DFT results

B2 WMo, uniaxially strained by -4.5% along [111] / PET-OMAD-S (machine-learned potential) / average volume per atom 15.3 Å³/atom
potassium hexabromoselenate (Fm-3m, No. 225), biaxially strained by +2.25% in the (001) plane / GGA-PBEsol / average volume per atom 31.4 Å³/atom [experiment: unstrained K2SeBr6 (Fm-3m): volume 30.91 Å³/atom (diffraction)]
GeSi9 (I-4m2), +0.8% uniaxial strain along [100] / Tersoff (force field) / average volume per atom 20.4 Å³/atom
MgMnSn2H6 (Amm2, No. 38) / GGA-PBE / average volume per atom 12.1 Å³/atom
silicon tetrabromide (P21/c, No. 14), biaxially strained by +0.5% in the (100) plane / r2SCAN+D3(BJ) / average volume per atom 33.6 Å³/atom [experiment: unstrained SiBr4 (P21/c): volume 33.91 Å³/atom (147 K, diffraction)]
Sn2GeSiO8 (Pm, No. 6) / GGA-PBEsol / average volume per atom 10.4 Å³/atom
TiTaC2 (P4/mmm), -1% uniaxial strain along [100] / r²SCAN / average volume per atom 10.6 Å³/atom
ScYO3 (Cm, No. 8) / GGA-PBEsol / average volume per atom 13.3 Å³/atom
HgGeSe2 (Pmn21, No. 31), biaxially strained by +2.4% in the (001) plane / GGA-PBEsol / average volume per atom 24.4 Å³/atom
Rb2SnBr4Cl2 (I4/mmm) / GGA-PBEsol / average volume per atom 31.9 Å³/atom
FeSi-type cobalt monosilicide, biaxially strained by +0.5% in the (001) plane / GGA-PBE / average volume per atom 10.9 Å³/atom
Sc5AlN6 (C2/m), +0.5% uniaxial strain along [100] / GGA-PBE / average volume per atom 11.1 Å³/atom
Ir2Ni2GeSi (P-6m2) / MACE-MPA-0 (machine-learned potential) / average volume per atom 12.7 Å³/atom
Ag2CdTl (Pmm2, No. 25), uniaxially strained by -3% along [100] / GGA-PBE / average volume per atom 21.1 Å³/atom
Al2CO (P-6m2), at 3 GPa / r²SCAN / average volume per atom 10.2 Å³/atom
HfO2 (P3121) / revPBE / average volume per atom 24.9 Å³/atom [experiment: HfO2 (P21/c): volume 11.53 Å³/atom (diffraction)]
In2GaAlSbAs3 (Pmm2, No. 25), uniaxially strained by +2% along [010] / PW91 / average volume per atom 28.3 Å³/atom
WAl2 (Cmmm, No. 65) / EAM (force field) (remark: doubtful: it relaxed to a cell whose proportions differ from the given one's by over 8%) / average volume per atom 17.4 Å³/atom
aluminum antimonide (F-43m, No. 216) / DFT-LDA / average volume per atom 28.8 Å³/atom [experiment: volume 28.86 Å³/atom (diffraction)]
h-magnesium oxide / PBE+D3(BJ) / average volume per atom 11.4 Å³/atom [experiment: MgO (Fm-3m): volume 9.34 Å³/atom (296 K, diffraction)]
Sn4S5Se3 (Cm, No. 8), Cm configuration, 46% heteroatomic pairs / PBE+D3(BJ) / average volume per atom 23.7 Å³/atom
CsNaPdI2Br4 (I-4m2, No. 119), external pressure of 6 GPa / DFT-LDA / average volume per atom 26.1 Å³/atom
cubic barium zirconate (Pm-3m, No. 221), biaxially strained by +2.4% in the (110) plane / CHGNet 0.3.0 (machine-learned potential) / average volume per atom 15.8 Å³/atom [experiment: unstrained BaZrO3 (Pm-3m): volume 14.73 Å³/atom (diffraction)]
MnO2 (P42nm), -2% biaxial strain in the (001) plane / PET-OMat-S+D3(BJ) (machine-learned potential) / average volume per atom 9.4 Å³/atom [experiment: unstrained MnO2 (P42/mnm): volume 9.26 Å³/atom (diffraction)]